GW (G0W0@PBEsol) run on cubic BN, -2% equibiaxial strain in (111) finished: calculated VBM–CBM gap = 6.03 eV; vs observed: unstrained BN (cubic, F-43m): band gap 6.5 eV (300 K)
GGA-PBEsol run on hexagonal CdS, +1.5% equibiaxial strain in (0001) (remark: without LO-TO splitting) finished: ω_max(Γ) = 290 cm⁻¹; vs observed: CdS (F-43m): highest zone-centre phonon 246 cm⁻¹ (film, 4.1 nm, 100 K, in situ resonant Raman)
r²SCAN run on TiMoC (I4_1md, No. 109) finished: elastic modulus C33 = 276.3 GPa, elastic modulus C44 = 97.11 GPa, direction-averaged Drude plasma frequency = 2.942 eV, in-plane Drude plasma frequency = 3.156 eV, c-axis unscreened plasma energy = 2.458 eV, product of resistivity and electron mean free path, averaged over directions = 14.54 10⁻¹⁶ Ω m²
PBEsol+D3 run on Na2HgSe2 (I4/mmm, No. 139) (remark: doubtful: it includes the strain energy of another functional's geometry) finished: formation energy from the elements = -0.70 eV/atom
r²SCAN run on hcp Zn (P6_3/mmc, No. 194), at p = 20 GPa finished: phonon-limited in-plane resistivity ρab at 300 K = 4.710 micro-ohm cm, phonon-limited electrical resistivity ρc at 300 K = 3.921 micro-ohm cm, electron-phonon interaction constant lambda = 0.219, mean free path of electrons at 300 K = 31.28 nm; vs observed: Zn (P63/mmc) at ambient pressure: resistivity 6.17 μΩ cm (along c, 293 K), electron–phonon coupling constant 0.38 (by McMillan's formula, from measured Tc with mu* = 0.13); Zn (hexagonal, P63/mmc) at ambient pressure: resistivity 5.83 μΩ cm (in the basal plane)
GGA-PBEsol run on rock-salt LiCl (Fm-3m), at 2 GPa (remark: doubtful) finished: effective mass of electrons = 0.43 mₑ
GGA-PBE run on PdAuSn (I4/mmm, No. 139) finished: elastic modulus C33 = 188.2 GPa, elastic modulus C44 = 15.08 GPa, ν_VRH = 0.395, longitudinal acoustic velocity (polycrystalline average) = 3.373 km/s, transverse elastic wave velocity in the polycrystal = 1.405 km/s, elastic Debye temperature θD = 175.7 K
SevenNet-l3i5 (machine-learned potential) run on ZrVC (R3m, No. 160) finished: Hill shear modulus = 47.18 GPa, E_VRH = 128.2 GPa, elastic modulus C11 = 289.1 GPa, elastic modulus C12 = 139.9 GPa, elastic modulus C13 = 96.57 GPa, elastic modulus C33 = 177.7 GPa
DFT-LDA run on c-BAs, (001) biaxial strain, ε∥ = +3%, ε⊥ = 0 finished: harmonic average of the effective mass of holes over crystal directions = 0.226 mₑ, strain-induced change in total energy = 25.01 meV per atom, ⟨σ∥⟩ (tension positive) = 9.476 GPa
DFT-LDA run on W2CSi (P-6m2, No. 187) finished: density of electronic states g(E) within roughly 0.2 eV on either side of the Fermi level = 0.324 states/eV per atom, avg. Fermi velocity vF = 4.879 10⁵ m/s
GGA-PBE run on GaP, at p = 2 GPa finished: harmonic average of the effective mass of holes over crystal directions = 0.201 mₑ; vs observed: GaP (cubic, F-43m) at ambient pressure: hole mass 0.6 m_e
mBJ run on alpha-Zr2N2S, (0001) biaxial strain, ε∥ = +2%, ε⊥ = 0 finished: effective mass of electrons = 0.48 mₑ
GGA-PBEsol run on rutile MgF2 (P4_2/mnm, No. 136) finished: Hill shear modulus = 50.64 GPa, E_VRH = 129.6 GPa, elastic modulus C11 = 132.9 GPa, elastic modulus C12 = 88.55 GPa, elastic modulus C13 = 62.06 GPa; vs observed: shear modulus 54.6 GPa (rutile, single crystal, 293 K, Hill average from single-crystal constants, ultrasonic pulse), Young's modulus 114 GPa (polycrystal, hot-pressed), C11 138 GPa (single crystal), C12 88 GPa (single crystal), C13 63.5 GPa (298 K, ultrasonic pulse superposition)
DFT-LDA run on Ir finished: V/N = 13.8 Å^3/atom; vs observed: volume 14.15 Å³/atom (diffraction)
GGA-PBEsol run on ordered AlP0.5Sb0.5 (P-4m2, No. 115) finished: lattice constant a = 4.101 Å, c-axis length = 5.814 Å, theoretical density = 3.510 g/cm^3, mean nearest-neighbor separation = 2.470 Å, min. Sb–1NN distance = 2.611 Å, longest center-to-vertex distance in the Sb coordination polyhedron = 2.611 Å
PET-OMat-S (machine-learned potential) run on Pd, -1% equibiaxial strain in (001) finished: strain-induced change in total energy = 0.824 meV per atom, ⟨σ∥⟩ (tension positive) = -0.876 GPa
r²SCAN run on W2Al3 (I4/mmm, No. 139) (remark: without LO-TO splitting) finished: ω_max(Γ) = 365 cm⁻¹
r²SCAN run on BeZnSTe (R3m, No. 160) finished: formation energy from the elements = -0.59 eV/atom
GGA-PBEsol run on 2H-Ag, +1% equibiaxial strain in (0001) finished: lattice constant a = 2.900 Å, c-axis length = 4.643 Å, theoretical density = 10.59 g/cm^3, mean nearest-neighbor separation = 2.862 Å, min. Ag–1NN distance = 2.862 Å, longest center-to-vertex distance in the Ag coordination polyhedron = 2.900 Å; vs observed: unstrained Ag (P63/mmc): a = 2.93, c = 4.79 Å (diffraction); unstrained Ag (cubic close-packed, Fm-3m): density 10.5 g/cm³
GGA-PBE run on Sr4S3O (Pm-3m, No. 221) finished: V/N = 25.8 Å^3/atom
DFT-LDA run on TaW2 (I4/mmm, No. 139) finished: V/N = 15.9 Å^3/atom
r²SCAN run on AuPd2In (P-3m1) (remark: doubtful) finished: avg. Fermi velocity vF = 7.177 10⁵ m/s
rSCAN run on TiCuAl4 (I4/mmm, No. 139) finished: density of electronic states g(E) within roughly 0.2 eV on either side of the Fermi level = 0.816 states/eV per atom
PET-OMAD-S (machine-learned potential) run on CaMgGe2O6 (R-3) (remark: without LO-TO splitting) finished: ω_max(Γ) = 639 cm⁻¹
GGA-PBEsol run on AlPSe4 (I-4, No. 82) finished: lowest ω_opt(Γ) (< 0 if imaginary) = 55.18 cm⁻¹, mean κ_lat (T = 300 K) = 2.133 W/(m K), lattice thermal conductivity perpendicular to the c axis at 300 K = 1.936 W/(m K), lattice thermal conductivity in the c direction at 300 K = 2.527 W/(m K), direction-averaged lattice contribution to the thermal conductivity at 300 K with every element isotopically pure = 2.166 W/(m K), average electronic part of the relative permittivity = 7.307
r²SCAN run on InVNAs (P3m1) (remark: doubtful) finished: density of electronic states g(E) within roughly 0.2 eV on either side of the Fermi level = 0.804 states/eV per atom, avg. Fermi velocity vF = 3.741 10⁵ m/s
r²SCAN run on NiAgCu2 (P4/mmm) finished: lowest ω_opt(Γ) (< 0 if imaginary) = 124.9 cm⁻¹
DFT-LDA run on GaAl2BN4 (I-42m, No. 121), (100) biaxial strain, ε∥ = +1.6%, ε⊥ = 0 finished: effective mass of electrons = 0.39 mₑ
GGA-PBEsol run on Sc2AlN3 (P-3m1, No. 164), +2% equibiaxial strain in (10-10) finished: c-axis length = 7.635 Å, theoretical density = 4.172 g/cm^3, mean nearest-neighbor separation = 2.139 Å, min. Sc–1NN distance = 2.205 Å, longest center-to-vertex distance in the Sc coordination polyhedron = 2.240 Å, perpendicular strain ε⊥ along the (10-10) normal = -1.009 %
GGA-PBEsol run on IrAl2 (P4/mmm, No. 123) finished: density of electronic states g(E) within roughly 0.2 eV on either side of the Fermi level = 0.323 states/eV per atom, avg. Fermi velocity vF = 8.438 10⁵ m/s, direction-averaged Drude plasma frequency = 6.693 eV, in-plane Drude plasma frequency = 7.233 eV, c-axis unscreened plasma energy = 5.455 eV, product of resistivity and electron mean free path, averaged over directions = 11.65 10⁻¹⁶ Ω m²
GGA-PBEsol run on TiNi2Pt (Fm-3m, No. 225) (remark: doubtful: the cell is unstable against strain in DFT) finished: elastic modulus C11 = 147.7 GPa, elastic modulus C12 = 264.5 GPa, elastic modulus C44 = 90.07 GPa
PET-OMat-S (machine-learned potential) run on Hf2ZrCN2 (P-3m1, No. 164) finished: elastic modulus C44 = 165.1 GPa, ν_VRH = 0.242, longitudinal acoustic velocity (polycrystalline average) = 6.287 km/s, transverse elastic wave velocity in the polycrystal = 3.668 km/s, elastic Debye temperature θD = 527.2 K